Simulation summary

When Ga7P4As2Sb (Cm) is calculated with GGA-PBE, the calculated energy gap is 0.82 eV.
When a sheet of SnSe (+2% biaxial strain in its plane) is calculated with HSE06@PBE, the CBM depth below vacuum is 3.33 eV.
When Al₄Ba (I4/mmm, No. 139) is calculated with r²SCAN, the electronic DOS in a window of about ±0.2 eV centered on the Fermi energy is 0.257 states/eV per atom.
We ran optB88-vdW on RbBiZr2O6 (P4/mmm) and found that its average electron effective mass is 0.43 m₀.
We ran mBJ on BaCaO₆Sn₂ (P4/mmm, No. 123) and found that its average electron effective mass is 0.25 m₀.
We ran GGA-PBEsol on AuSbSn₈ (C222, No. 21) (biaxially strained by +0.75% in the (010) plane) and found that its mean atomic volume is 26.6 Å^3/atom.
We ran GGA-PBEsol on BiNiY (F-43m, No. 216) (constrained to the YPtBi lattice) and found that its average nearest-neighbour interatomic distance is 2.879 Å and its ⟨dNN⟩ (Ni site, 8-fold coordination) is 2.879 Å.
When CdI2-type PtSe₂ is calculated with optB88-vdW (remark: doubtful), the mean Fermi velocity ⟨vF⟩ is 4.000 10⁵ m/s.
We ran PBE0@PBE on Cd₃SeTe₂ (Cm, No. 8) and found that its calculated energy gap is 1.97 eV.
We ran r²SCAN on O₆Pb₂ScV (Amm2, No. 38) and found that its transverse wave speed cT in a polycrystalline solid is 2.236 km s⁻¹ and its Debye characteristic temperature from elastic data is 310.9 K.
We ran r²SCAN on hcp Tc and found that its mean atomic volume is 14.2 Å^3/atom. When Tc (P63/mmc) is measured, the volume is 14.30 Å³/atom (diffraction).
When Ge₄Ni₃Pd (Pm, No. 6) (biaxially strained by -2.4% in the (010) plane) is calculated with LDA, the electronic DOS in a window of about ±0.2 eV centered on the Fermi energy is 0.277 states/eV per atom, the E_strained − E_unstrained is 7.172 meV per atom and the average in-plane stress (σxx + σyy)/2 (tensile > 0) is -3.525 GPa.
When AlMg₄NbO₈ (I-4, No. 82) (+3.38% [001]/[100] shear strain) is calculated with HSE06@PBE, the calculated energy gap is 5.15 eV.
When zinc-blende InP (F-43m, No. 216) is calculated with LDA (remark: doubtful), the mean electronic dielectric constant ε∞ is 12.18 and the orientationally averaged refractive index in the long-wavelength limit is 3.490. As measured, InP (F-43m) has an electronic permittivity of 9.61 (300 K) and a refractive index of 3.549 (at 619.9 nm, spectroscopic ellipsometry).
When SrTa4V2O16 (Amm2) is calculated with PBE+U, the magnetization M is 0.00 Bohr magnetons per atom.
When AlIn₃N₈Sc₂Y₂ (P2, No. 3) (ε = +1.5% along [001], all other strain components zero) is calculated with GGA-PBE, the calculated energy gap is 1.02 eV.
We ran PET-OMat-S (machine-learned potential) on NbO₅Ta (Pm, No. 6) (uniaxially strained by +1% along [001]) and found that its E_strained − E_unstrained is -0.082 meV per atom and its σ_uniaxial (tensile > 0) is -0.038 GPa.
We ran vdW-DF-cx on SnTe₄V (P2/m, No. 10) (constrained to the VPtTe₄ lattice) and found that its electronic DOS in a window of about ±0.2 eV centered on the Fermi energy is 0.871 states/eV per atom, its spin polarisation near the Fermi level is 37.50 % and its largest local spin magnetic moment μ_spin is 1.170 Bohr magnetons.
We ran MS2 on PtSnZr (F-43m, No. 216) and found that its bulk modulus B is 151 GPa.
We ran GGA-PBE on MnNi₂O₄ (Fd-3m, No. 227) (remark: not the ground state; doubtful: the cells may be in different spin or electronic states, so their differences needn't come from the stated change) and found that its magnetization M is 1.00 Bohr magnetons per atom.
We ran GGA-PBE on CoMo₂NiSi₈ (P2/m, No. 10) (pressurized to 4 GPa) and found that its calculated energy gap is 0.00 eV.
When Ga5P2As2Sb (R3m) is calculated with SevenNet-0 (machine-learned potential), the E_form is -0.31 eV/atom.
When beta-tin Si (I41/amd) is calculated with GFN1-xTB (tight binding) (remark: without LO-TO splitting), the highest Γ-point phonon frequency is 295 cm^-1. In the lab, Si (diamond cubic, Fd-3m) shows a highest zone-centre phonon of 520 cm⁻¹ (single crystal, micro-Raman).
When PbSiGe2 (R3m) is calculated with LDA (remark: without LO-TO splitting), the highest Γ-point phonon frequency is 378 cm^-1.
When 1T-NiTe2 (P-3m1) is calculated with PBE+D3(BJ), the mean atomic volume is 21.7 Å^3/atom. Experimentally, NiTe2 (P-3m1) has a volume of 22.94 Å³/atom (diffraction).
We ran MACE-MPA-0 (machine-learned potential) on C₄Hf₃Nb (Pm-3m, No. 221) (remark: without LO-TO splitting) and found that its highest Γ-point phonon frequency is 591 cm^-1.
We ran GGA-PBE on CGe₅Si₆ (P3m1, No. 156) and found that its electronic DOS in a window of about ±0.4 eV centered on the Fermi energy is 0.080 states/eV per atom.
When a freestanding sheet of HfSe₂Te₂Zr (-2% uniaxial strain along the shortest lattice vector) is calculated with GGA-PBE, the E_vac − EF is 4.97 eV.
We ran PET-OMat-S (machine-learned potential) on ordered Ge₀.₉Sn₀.₁ (Imm2, No. 44) and found that its minimum optical phonon frequency ω_min at the Γ point (imaginary modes negative) is 49.92 cm^-1.
We ran rVV10 on SeTeZr (P6₃mc, No. 186) and found that its E_form is -0.95 eV/atom.
When O₃SrTi (P6₃/mmc, No. 194) is calculated with HSE06, the calculated energy gap is 3.22 eV. Experimentally, O3SrTi (perovskite, Pm-3m) has a band gap of 3.3 eV.
We ran HSE06 on HfMoO₈TiZr (P2, No. 3) and found that its magnetization M is 0.17 Bohr magnetons per atom.